Simulation summary

Q: What does AM05 give for orthorhombic ordered Hf0.25Ti0.75O2 (space group Immm) ((001) in-plane biaxial strain of +2.25%, no out-of-plane cell relaxation) (remark: doubtful)?
A: The average electron effective mass is 1.03 m₀.

Task: estimate the PBEsol0 result for HfNCl (space group R-3m) (+2.4% biaxial strain in the (0001) plane).
Answer: calculated Eg (direct) 4.168 eV
As measured, unstrained HfNCl (R-3m) has a smallest direct gap of 4.0 eV (powder, optical spectroscopy).

Task: estimate the PET-MAD-S 1.6+D3(BJ) (machine-learned potential) result for an atomically thin sheet of BiInBr6 (both in-plane lattice constants changed by +2.4%) (remark: without LO-TO splitting).
Answer: ω_max(Γ) 195 cm-1

Task: estimate the DFT-PBEsol result for trigonal GeHfO4 (space group P312).
Answer: mean atomic volume 25.1 Å³/atom
When GeHfO4 (I41/a) is measured, the volume is 10.34 Å³/atom (diffraction).

Task: estimate the DFT (LDA) result for tetragonal Ba2PbSn3O9 (space group P4/mmm).
Answer: average electron effective mass 0.18 m₀

Q: What does hybrid DFT (HSE06) give for trigonal Cd4Mg2S3Se3 (space group P3m1)?
A: The calculated Eg (direct) is 2.195 eV.

Q: What does DFT (LDA) give for orthorhombic YSc2AlN4 (space group Pmm2) (remark: doubtful: it includes the strain energy of another functional's geometry)?
A: The formation enthalpy is -1.91 eV per atom.

Q: What does HSE06@PBE give for an atomically thin sheet of BiSbS3?
A: The calculated Eg is 1.19 eV.

Task: estimate the DFT (r2SCAN) result for Li2PdAu (space group Fm-3m).
Answer: mean atomic volume 13.8 Å³/atom

Task: estimate the DFT (r2SCAN) result for tetragonal ordered Zn0.5Cd0.5O (space group P4/mmm) ((100)-plane biaxial strain: +2.4%).
Answer: electronic DOS in a window of about ±0.2 eV centered on the Fermi energy 0.051 states/eV per atom, strain energy per atom 10.20 meV atom⁻¹ and average in-plane normal stress (+ tensile, − compressive) 5.820 GPa

Task: estimate the PBE+D3(BJ) result for orthorhombic ordered W0.5Mo0.5Se3 (space group Pmma) (pressure: 0.5 GPa).
Answer: longest Mo–X distance (X = first-shell neighbor) 2.478 angstrom and volume change -1.952 %

Task: estimate the DFT (r2SCAN) result for rhombohedral potassium niobate ((0001)-plane biaxial strain: +1.6%) (remark: without LO-TO splitting).
Answer: ω_max(Γ) 586 cm-1
Experiment gives unstrained KNbO3 (R3m) a highest zone-centre phonon of 600 cm⁻¹ (A1(TO) frequency).

Q: What does DFT-PBE give for orthorhombic TiWO5 (space group Pmc21) ((001) in-plane biaxial strain of +2%, no out-of-plane cell relaxation)?
A: The mean nearest-neighbor separation is 1.819 angstrom, the shortest bond length from W to its first coordination sphere is 1.750 angstrom and the longest W–X distance (X = first-shell neighbor) is 1.944 angstrom.

Q: What does DFT-PBEsol give for high quartz (silica)?
A: The formation enthalpy is -2.88 eV per atom.
As measured, SiO2 (α-tridymite) has a formation enthalpy of -909.06 kJ/mol (298 K).

Q: What does DFT-PBE give for orthorhombic ordered Sn0.5Ge0.5 (space group Fmmm) (under +0.75% shear between [010] and [100])?
A: The electronic DOS in a window of about ±0.2 eV centered on the Fermi energy is 0.402 states/eV per atom, the strain energy per atom is 0.147 meV atom⁻¹ and the shear stress σs is 0.229 GPa.

Q: What does DFT-PBE give for hexagonal Zr6PtGa2 (space group P-62m)?
A: The crystal density is 7.846 g cm⁻³, the mean nearest-neighbor separation is 2.850 angstrom, the unit-cell edge length a is 7.926 angstrom, the lattice parameter c is 3.430 angstrom and the avg. NN distance at the Pt site (6 neighbors) is 2.720 angstrom.

Task: estimate the DFT-PBE result for hexagonal cadmium sulfide (space group P63mc) (pressure: 0.5 GPa).
Answer: lowest zone-centre optic mode frequency (negative when imaginary) 33.81 cm-1

Q: What does DFT-PBEsol give for trigonal ordered Hg0.25Cd0.75S0.5Se0.5 (space group P3m1) ((0001)-plane biaxial strain: +1%)?
A: The mean atomic volume is 26.9 Å³/atom.

Q: What does DFT-PBEsol give for an atomically thin sheet of NaGaSeTe?
A: The mean nearest-neighbor separation is 2.735 angstrom, the thickness t measured between outermost atomic centres is 5.954 angstrom, the unit-cell edge length a is 4.021 angstrom and the avg. NN distance at the Na site (4 neighbors) is 2.875 angstrom.

Q: What does DFT-PBE give for trigonal SnSi2 (space group P3m1) ((0001)-plane biaxial strain: -2.4%)?
A: The electronic DOS in a window of about ±0.4 eV centered on the Fermi energy is 0.204 states/eV per atom and the average in-plane normal stress (+ tensile, − compressive) is -3.498 GPa.

Task: estimate the DFT-PBE result for rhombohedral BaPb3 (space group R-3m) ((0001)-plane biaxial strain: -2.25%).
Answer: electronic DOS in a window of about ±0.4 eV centered on the Fermi energy 0.495 states/eV per atom

Task: estimate the hybrid DFT (HSE06) result for rhombohedral Li7VO6 (space group R3).
Answer: calculated Eg (direct) 3.172 eV

Q: What does DFT (LDA) give for AuSbBiCl (space group P3m1)?
A: The calculated Eg is 0.00 eV.

Q: What does DFT-PBEsol give for hexagonal WVS2Te2 (space group P-6m2)?
A: The net magnetization is 0.15 μ_B/atom.

Q: What does PET-OMat-S+D3(BJ) (machine-learned potential) give for β-Si3N4 (space group P63/m) (+0.5% biaxial strain in the (0001) plane)?
A: The mean atomic volume is 10.5 Å³/atom.
Experimentally, unstrained Si3N4 (P63/m) has a volume of 10.40 Å³/atom (295 K, diffraction).

Task: estimate the MACE-MPA-0 (machine-learned potential) result for monoclinic Sn5Ge7 (space group Cm).
Answer: formation enthalpy 0.06 eV per atom

Task: estimate the HSE06@PBE result for tetragonal ordered Zr0.75Hf0.25O2 (space group P-4m2) ((110)-plane biaxial strain: +3%).
Answer: calculated Eg 6.05 eV

Q: What does PET-OMat-S (machine-learned potential) give for Mn2ZrTiO6 (space group R3) (+1.5% uniaxial strain along [1-100])?
A: The mean atomic volume is 12.0 Å³/atom.

Task: estimate the MACE-MPA-0 (machine-learned potential) result for löllingite-type ruthenium diarsenide.
Answer: mean atomic volume 17.1 Å³/atom
When it is measured, the volume is 16.61 Å³/atom (diffraction).

Task: estimate the r²SCAN+rVV10 result for LaCrO3 (space group Pnma) (spins alternating (001) planes) (remark: doubtful: it includes the strain energy of another functional's geometry).
Answer: energy relative to the FM-initialized state -69.31 meV per Cr atom

Task: estimate the SCAN result for zinc-blende BP (space group F-43m) (+3% biaxial strain in the (001) plane) (remark: without LO-TO splitting).
Answer: ω_max(Γ) 802 cm-1
Measurements on unstrained BP (zinc blende, F-43m) find a highest zone-centre phonon of 794 cm⁻¹ (300 K, Raman scattering).

Task: estimate the PET-OMAD-S (machine-learned potential) result for orthorhombic ordered Zr0.75Ti0.25N (space group Pmmm) ((010)-plane biaxial strain: -1.6%).
Answer: strain energy per atom 11.19 meV atom⁻¹ and average in-plane normal stress (+ tensile, − compressive) -10.41 GPa